When tantalum arsenide (space group I4_1md) (8 GPa) is calculated with HSEsol, the theoretical VBM–CBM gap is 0.00 eV. When KZn4P3 (space group R-3m) is calculated with HSE12s, the V/N is 20.4 Å³ per atom. In the lab, it shows a volume of 20.19 Å³/atom (200 K, diffraction). When Fr3ScF6 (space group I4/m) is calculated with PET-MAD-S 1.6+D3(BJ) (machine-learned potential), the softest optical mode frequency at q = 0 (negative if unstable) is 49.04 1/cm. When gamma-TiCu (space group P4/nmm) (-2.4% biaxial strain in the (100) plane) is calculated with PBEsol, the DOS within ~0.2 eV of EF is 0.602 states/eV per atom, the Fermi velocity averaged over the Fermi surface is 3.869 10⁵ m/s, the E_strained − E_unstrained is 9.639 meV/atom and the direction-averaged in-plane stress σip (positive for tension) is -4.664 GPa. When Nb3Ru4Cu (space group I4/mmm) is calculated with WC, the DOS within ~0.2 eV of EF is 0.360 states/eV per atom. When InAlN2 (space group R-3m) ((11-20) plane strained biaxially by +1.6%, remaining dimensions unchanged) is calculated with r2SCAN, the mean nearest-neighbor separation is 2.154 Å, the shortest N–X distance (X in the first shell) is 2.100 Å and the distance from nitrogen to the furthest atom in its first coordination sphere is 2.315 Å. When IrAu3 (space group I4/mmm) is calculated with r2SCAN+rVV10, the DOS within ~0.2 eV of EF is 1.006 states/eV per atom, the Fermi velocity averaged over the Fermi surface is 2.782 10⁵ m/s, the isotropically averaged Drude plasma energy is 4.333 eV, the unscreened plasma energy in the basal plane is 4.571 eV, the bare c-axis plasma frequency ωp,c is 3.814 eV and the directionally averaged resistivity–mean free path product is 11.44 10⁻¹⁶ Ω m². When TiSiC2 (space group P-4m2) (-0.5% uniaxial strain parallel to [110]) is calculated with r2SCAN, the V/N is 11.7 Å³ per atom. We ran LDA on LiYAuTl (space group F-43m) and found that its V/N is 19.1 Å³ per atom. When TeO3 (space group R-3c) (+0.8% uniaxial strain along [0001]) is calculated with DD-PBE0, the theoretical VBM–CBM gap is 3.12 eV. Experimentally, unstrained TeO3 (VF3-type rhombohedral (phase I, beta-TeO3), R-3c) has a band gap of 3.25 eV (powder). We ran PBEsol+D3(BJ) on SrLi2SiTe4 (space group I-42m) ((001) biaxial strain, ε = +2.4%) and found that its V/N is 27.9 Å³ per atom. We ran r2SCAN on La8AgAuAl2 (space group I4/mmm) and found that its DOS within ~0.4 eV of EF is 0.959 states/eV per atom. When emplectite (CuBiS2) (-2.4% strain along the [001] axis, no transverse cell relaxation) is calculated with PBEsol, the theoretical VBM–CBM gap is 0.37 eV. Experimentally, unstrained CuBiS2 (Pnma) has a band gap of 1.65 eV. We ran r2SCAN0 on hafnium(IV) nitride (space group R-3m) and found that its theoretical direct band gap is 3.472 eV. In the lab, Hf3N4 (I-43d) shows a band gap of 2.05 eV (soft X-ray absorption and emission spectroscopy). When CaLa2Zn3 (space group P4/mmm) is calculated with r2SCAN, the softest optical mode frequency at q = 0 (negative if unstable) is 64.65 1/cm. When Ca2PtBi3 (space group R32) is calculated with BEEF-vdW (remark: doubtful: this method may have relaxed the cell to another structure than the given one), the V/N is 32.5 Å³ per atom.